First-principles data

| Crystal | Space group | System | Method | Result | experiment |
|---|---|---|---|---|---|
| PaSi2 | No. 141 | without spin polarization | r2SCAN | E_form -0.5 eV/atom | - |
| MnTeO3 | No. 62 | - | r2SCAN | net magnetic moment μ 0.0 μ_B/atom | - |
| Mn4Co4C | I4/mmm | - | r2SCAN | crystallographic density Dx 7.65 g/cm3; energy of cohesion 4.44 eV/atom; total DOS at the Fermi energy 0.33 per eV per atom | - |
| PuAsSe | No. 129 | - | r2SCAN | atomic volume 23 Å³ per atom | - |
| TlVI4 | No. 88 | - | r2SCAN+U+rVV10 | E_form -0.5 eV/atom | - |
| Na2MgSnSe4 | No. 31 | - | r2SCAN+rVV10 | calculated band gap 1.6 eV | - |
| BaBr6 | C2/c | - | r2SCAN | net magnetic moment μ 0.0 μ_B/atom | - |
| LiMn2Se2S | No. 9 | - | r2SCAN | atomic volume 23 Å³ per atom | - |
| Pd2CuSn | No. 225 | compare: mixture | PBEsol against the same mixture | ΔE vs. competing-phase mixture (PBEsol) 14 meV per atom | - |
| W2Ru5B3 | Cmc21 | - | r2SCAN | shear modulus of elasticity 107.6 GPa; Young's modulus E 291 GPa | - |
| Y5Fe2Te2 | No. 63 | - | r2SCAN | atomic volume 26 Å³ per atom | volume = 25.20 Å³/atom (diffraction) |
| Sc2Se2IBr | Pmm2 | - | r2SCAN+rVV10 | net magnetic moment μ 0.0 μ_B/atom | - |
| Li7Pd2As3 | P3m1 | - | r2SCAN | shear modulus of elasticity 34 GPa; Young's modulus E 87 GPa | - |
| YTh2SiN5 | Pna21 | gap: G0W0, wavelength: 589, thickness: 500 | r2SCAN with independent particles and G0W0's gap, where absorption reaches 1 per μm | absorption onset (α = 1 μm⁻¹) 3.16 eV | - |
| Li3CrF6 | P-31m | - | r2SCAN+U | atomic volume 11 Å³ per atom | - |
| LuTaOs2 | No. 221 | - | r2SCAN | shear modulus of elasticity 118 GPa; Young's modulus E 299 GPa | - |
| RbAg2As | No. 141 | - | HSE06 | calculated min. direct gap 0.90 eV | - |
| NiAs-type TiTe | P63/mmc | no spin | r2SCAN | atomic volume 21 Å³ per atom | TiTe (P63/mmc): volume = 20.34 Å³/atom (diffraction) |
| K2NiS2 | No. 139 | - | r2SCAN+rVV10 | E_form -0.9 eV/atom | - |
| Eu2H2Se | P-3m1 | - | PBE | crystallographic density Dx 6.36 g/cm3; decomposition energy (negative if stable) 24 meV per atom; energy of cohesion 3.35 eV/atom; total DOS at the Fermi energy 0.76 per eV per atom | - |
| LiBa2MgAs2 | No. 72 | - | r2SCAN | E_form -1.0 eV/atom | - |
| ZrFeIr3Pt | No. 139 | - | r2SCAN | net magnetic moment μ 0.0 μ_B/atom | - |
| NbTeCl | Pnma | - | a learned potential, on a structure that the potential relaxed and DFT didn't | equilibrium volume V0 from ML force field relaxation only (no DFT relaxation) 24.25 Å³ per atom; MLIP formation energy (MLIP-relaxed structure, no DFT relaxation) -0.997 eV/atom; ML-potential decomposition energy (negative if stable, structure relaxed by the potential and not by DFT) 30 meV per atom | - |
| Li2B2O | R-3m | - | PBE | shear modulus of elasticity 85 GPa; Young's modulus E 198 GPa | - |
| PbPtBr6 | No. 84 | - | r2SCAN | net magnetic moment μ 0.0 μ_B/atom | - |
| KGeTaS5 | No. 2 | - | HSE06 | calculated min. direct gap 1.55 eV | - |
| AgS2 | No. 205 | - | PBE | net magnetic moment μ 0.0 μ_B/atom | - |
| Mn4B3C | No. 38 | - | PBE | largest atomic magnetic moment 1.71 Bohr magnetons; μ_0M_s 0.00 T; modulus of the electron spin polarization P(EF) 0.0 %; min(E_non-FM) − EFM -12 meV per magnetic atom | - |
| NbVOF5 | P1 | - | r2SCAN+U | atomic volume 13 Å³ per atom | - |
| matlockite-type PbBrF | - | - | DD-RSH-CAM with spin-orbit coupling | calculated Eg^dir − Eg (DD-RSH-CAM) 0.00 eV | - |
| GdAlO3 | No. 140 | - | r2SCAN | crystallographic density Dx 7.53 g/cm3; decomposition energy (negative if stable) 20 meV per atom; energy of cohesion 6.79 eV/atom | GdAlO3 (perovskite, Pnma): density = 7.4 g/cm³ (theoretical full density) |
| Ca2As | No. 139 | - | r2SCAN+rVV10 | net magnetic moment μ 0.0 μ_B/atom | - |